Simulation summary

DFT (r2SCAN) run on ilmenite-type MgGeO3 in R-3, -2% uniaxial strain along [0001] finished: volume = 9.6 Å³ per atom; vs measured: unstrained MgGeO3 (R-3): volume = 9.67 Å³/atom (diffraction)
PET-MAD-S 1.6 (machine-learned potential) run on Hg3Se2Te in Imm2 finished: volume = 31.6 Å³ per atom
PET-OMAD-S (machine-learned potential) run on Sc2MoAl3 in R-3m, No. 166 finished: volume = 17.8 Å³ per atom
vdW-DF3-opt2 run on lonsdaleite germanium finished: volume = 23.2 Å³ per atom; vs measured: Ge (Fd-3m): volume = 22.63 Å³/atom (298 K, diffraction)